Simulation summary

Crystal & Space group & System & Theory & Remark & Result & expt. \\
\hline
GaAl & R$\bar{3}$m & -2% equibiaxial strain in (0001) & DFT (PBEsol) & - & lattice parameter a 2.879 Å & - \\
Al$_2$SeS & - & 2D sheet, in the unit cell of Ga$_2$SeS & DFT-LDA & - & VBM depth below vacuum 6.0 eV & - \\
LiCuBi$_2$S$_6$ & R3 & +2.4% (0001) biaxial strain, out-of-plane dimension fixed & MACE-MPA-0 (machine-learned potential) & - & strain energy per atom 8.992 meV/atom; mean in-plane stress (negative in compression) 2.587 GPa & - \\
CoNbMo2O10 & P4mm & - & DFT (PBE) & - & highest spin moment of any atom 2.699 μ_B; reciprocal of the direction-averaged inverse hole effective mass 1.688 m_0 & - \\
HfRuSi$_4$ & Amm2 & P = 4 GPa & PET-OMAD-S (machine-learned potential) & - & cell volume per atom 14 Å3/atom & - \\
ScY$_3$O$_6$ & P$\bar{3}$m1 & in the unit cell of ScIn$_3$O$_6$ & DFT (PBE) & - & electron effective mass 0.67 m_0 & - \\
antifluorite sodium selenide & - & - & GLLB-SC & doubtful & reciprocal of the direction-averaged inverse hole effective mass 1.082 m_0 & - \\
Ta$_4$PtAl$_{11}$ & C222 & - & MACE-MPA-0 (machine-learned potential) & - & bulk modulus 173 GPa & - \\
BaNCOCl & P2$_1$/m & - & SevenNet-l3i5 (machine-learned potential) & without LO-TO splitting & ω$_{max}$(Γ) 2236 cm⁻¹ & - \\
TiGeSiO$_6$ & P2 & -1% [010] uniaxial strain & r2SCAN meta-GGA & doubtful & reciprocal of the direction-averaged inverse hole effective mass 2.659 m_0 & - \\
ZrN & P63/mmc & - & DFT (PBEsol) & - & formation energy from the elements -2.1 eV/atom & ZrN (fcc metal lattice, Fm-3m): formation enthalpy = -365.3 kJ/mol (298 K) \\
zinc metastannate & R32 & initial space group R3 & SevenNet-l3i5 (machine-learned potential) & - & formation energy from the elements -1.5 eV/atom & - \\
Tl$_6$PSbO$_6$ & Cm & - & DFT (PBE) & - & cell volume per atom 25 Å3/atom & - \\
Co$_3$NiGeSi$_3$ & R3 & shear strain of +0.75% between the [11$\bar{2}$0] and [1$\bar{1}$00] directions & PET-OMat-S (machine-learned potential) & - & strain energy per atom 0.196 meV/atom; shear stress component 0.721 GPa & - \\
La2Ta2O9 & C2/m & - & PET-OMat-S (machine-learned potential) & - & cell volume per atom 15 Å3/atom & - \\
MgCdZn2S4 & P3m1 & +1.5% biaxial strain in the (0001) plane & mBJ & - & electron effective mass 0.29 m_0 & - \\
lanthanum(III) selenide & R$\bar{3}$m & - & PBE+D3(BJ) & - & formation energy from the elements -1.9 eV/atom & La2Se3 (cubic, I-43d): formation enthalpy = -1.934 eV/atom (298 K) \\
vanadium(II) fluoride & P4$_2$/mnm & -1% equibiaxial strain in (001) & DFT (PBE) & - & reciprocal of the direction-averaged inverse hole effective mass 3.374 m_0; highest spin moment of any atom 2.697 μ_B; strain energy per atom 1.462 meV/atom; mean in-plane stress (negative in compression) -1.417 GPa & - \\
RuAl2 & I4/mmm & - & DFT (PBEsol) & - & cell volume per atom 14 Å3/atom & - \\
Rb$_4$Au$_7$Sn$_2$ & R$\bar{3}$m & +1.5% equibiaxial strain in (11$\bar{2}$0) & PET-OMAD-S (machine-learned potential) & - & strain energy per atom 2.004 meV/atom; mean in-plane stress (negative in compression) 0.735 GPa & - \\
AsNbSe$_4$ & - & 2D sheet & DFT (PBEsol) & - & lattice parameter a 3.450 Å; b 6.320 Å; average distance from each atom to its closest neighbor 2.527 Å; distance between the outermost atomic planes 3.413 Å & - \\
SbCoNi$_2$O$_6$ & R3 & - & r2SCAN meta-GGA & - & highest spin moment of any atom 1.640 μ_B & - \\
HfTi4NbC6 & P3m1 & - & PET-MAD-S 1.6 (machine-learned potential) & without LO-TO splitting & ω$_{max}$(Γ) 715 cm⁻¹ & - \\
BaSrZr$_2$O$_6$ & P4/mmm & - & rigid-ion Morse (force field) & - & C$_{44}$ 75.59 GPa & - \\
WC-type niobium nitride & - & -1% equibiaxial strain in (0001) & optB88-vdW & - & cell volume per atom 11 Å3/atom & unstrained NbN (P-6m2): volume = 10.44 Å³/atom (diffraction) \\
NiAs-type manganese selenide & - & +1% [1$\bar{1}$00] uniaxial strain & DFT-LDA & - & minimum optical phonon frequency ω$_{min}$ at the Γ point (imaginary modes negative) 106.4 cm⁻¹ & - \\
ScGe2NbO8 & I-4 & - & MACE-MPA-0 (machine-learned potential) & - & arithmetic mean of the Voigt and Reuss shear moduli 71.88 GPa; VRH Young's modulus 192.0 GPa; C$_{11}$ 378.5 GPa; C$_{12}$ 153.1 GPa; C$_{13}$ 123.2 GPa; C$_{33}$ 245.4 GPa & - \\
Ti$_2$SiGe & Pmmm & -0.5% equibiaxial strain in (001) & PET-OMAD-S (machine-learned potential) & - & cell volume per atom 15 Å3/atom & - \\
La$_3$FeAl$_2$O$_9$ & P4/mmm & - & MACE-MPA-0 (machine-learned potential) & - & bulk modulus 187 GPa & - \\
rock-salt SnSe & Fm-3m & +1.5% uniaxial strain along [001] & DFT (PBEsol) & - & cell volume per atom 27 Å3/atom & unstrained SnSe (Fm-3m): volume = 27.27 Å³/atom (diffraction) \\
Ti$_4$VCN$_4$ & R3m & - & GFN1-xTB (tight binding) & - & bulk modulus 228 GPa & - \\
HfMoN$_2$ & Pnnm & +0.5% [010] uniaxial strain & DFT (PBEsol) & - & DOS within ~0.2 eV of E$_F$ 0.414 states/eV per atom; strain energy per atom 0.453 meV/atom; uniaxial stress σ (positive in tension) 3.155 GPa & - \\